Simulation summary

1. Ag1 B1 Ga1 Na1 O4 (space group I-4): PBEsol Hill-averaged shear modulus G<sub>H</sub> 47.05 GPa, aggregate Young's modulus Y (VRH) 125.7 GPa, C11 208.4 GPa, C12 92.24 GPa, C13 108.5 GPa, C33 135.2 GPa
2. Al1 As3 Sc4 Se3 (space group Pmm2): r²SCAN mean separation ⟨d⟩ between scandium and its 4 closest neighbors 2.607 angstrom
3. Ga1 In1 O6 W1 (space group P-42<sub>1</sub>m), neutral oxygen vacancy (next to 2 In and 1 W), 36-atom host supercell, chemical potentials taken from the elemental phases: HSE06 (remark: doubtful: it includes the strain energy of another functional's geometry) E<sub>form</sub> 3.76 eV
4. O1 Ra1, slab model of the (11-20) surface, around 12 angstroms thick, outermost radium swapped out for barium: r²SCAN calculated lowest direct band-gap energy E<sub>dir</sub> 1.588 eV
5. RuNi4 (space group I4/m): r²SCAN density of states within about 0.2 eV of the Fermi energy 1.391 states/eV per atom
6. Ge6 In1 Te8 (space group R-3), two-dimensional crystal, 1L: r²SCAN+rVV10 avg. NN distance r<sub>NN</sub> 2.688 angstrom, vertical height h between the lowest and highest atoms 3.413 angstrom, unit-cell edge length a 9.638 angstrom
7. Se1 Sn1 Te1(110) (space group C2/m), 15.1 Å thick film: HSE06 calculated energy gap 0.00 eV
8. Rh1 Sn1 Y2(010) (space group P2<sub>1</sub>/m), 7.7 Å thick film: r²SCAN electron work function 3.36 eV
9. Mg4TeS3 (space group Amm2): HSE06 atomic volume 26.0 Å³/atom
10. Nb2 S1 Se2 Sn2 Te5 (space group Cm): PET-OMat-S (machine-learned potential) (remark: doubtful: it includes the strain energy of another functional's geometry) E<sub>mix</sub> (ref. NbSnS<sub>3</sub>Se and NbSnTe<sub>3</sub>Se, both Pm) 11.85 meV/atom
11. Ce2GdMn6Si6 (space group Fmmm): optPBE-vdW (remark: doubtful: it includes the strain energy of another functional's geometry) E<sub>mix</sub> (ref. GdMn<sub>2</sub>Si<sub>2</sub> and CeMn<sub>2</sub>Si<sub>2</sub>, both I4/mmm) -1.161 meV/atom
12. Cr1 H6 Sc2 (space group Fm-3m), manganese-for-chromium substitution, substitution level 1/4: PBEsol (remark: doubtful: the moment doesn't fit the electron count, so bands are partly filled on this k-mesh) total magnetic moment per cell 0.555 μB, largest local spin magnetic moment μ<sub>spin</sub> 0.044 μB
13. Ir3 La2 Ni1 (space group R-3m): N12 formation energy from the elements -0.66 eV per atom
14. Cu8 La3 Zn1 (space group P3m1), neutral copper vacancy (next to 6 Cu, 5 La and 1 Zn), 36-atom host supercell, chemical potentials taken from the elemental phases: HSE06 (remark: doubtful: it includes the strain energy of another functional's geometry) E<sub>form</sub> 0.79 eV
15. ZnAlAsS (space group R3m): HISS calculated energy gap 2.63 eV
16. Al1 Ta3(010) (space group Cmcm), 4.7 Å thick film: r²SCAN+rVV10+SOC (remark: doubtful: it includes the strain energy of another functional's geometry) surface energy σ 2.72 J/m2
17. Cu2 In1 Sn1(001) (space group Pmmn), 7.1 Å thick film: SOGGA (remark: doubtful: it includes the strain energy of another functional's geometry) surface energy σ 0.99 J/m2
18. Ba2 Fe1 O6 W1 (space group Fm-3m), bismuth-for-iron substitution, substitution level 1/4: PBEsol+DMFT largest paramagnetic-state d-shell local moment at long times 3.871 μB, largest equal-time local magnetic moment of any d shell 3.898 μB
19. Al1 N7 Sc6 (space group C2/m), neutral nitrogen vacancy (site 3 of 4), 42-atom host supercell, chemical potentials taken from the elemental phases: r²SCAN+D3(BJ)-ATM E<sub>form</sub> 4.24 eV
20. In3Al2P3Sb2 (space group R3m), (11-20) surface, 4.2 Å film: HSEsol electron affinity χ 3.57 eV
21. In6 Ni1 (space group P4/mmm), lead-for-indium substitution (site 3 of 3), substitution level 1/24: r²SCAN (remark: doubtful: the cells may differ in a second way, such as a distortion that only some of them made, so their differences needn't come from the stated change) substitution energy E<sub>sub</sub> 0.19 eV
22. YNi3Ga2 (space group P6/mmm), Sc substituting for Y (6-fold site), 1 in 6: MGGAC density of states within about 0.4 eV of the Fermi energy 0.525 states/eV per atom
23. rhombohedral Bi: r²SCAN atomic volume 36.8 Å³/atom [observed: volume = 35.07 Å³/atom (78 K, diffraction)]
24. Ba2 O9 V3 (space group P2<sub>1</sub>): mBEEF calculated largest E<sub>g</sub> near the Fermi energy 1.267 eV, calculated energy gap between occupied and unoccupied states 0.771 eV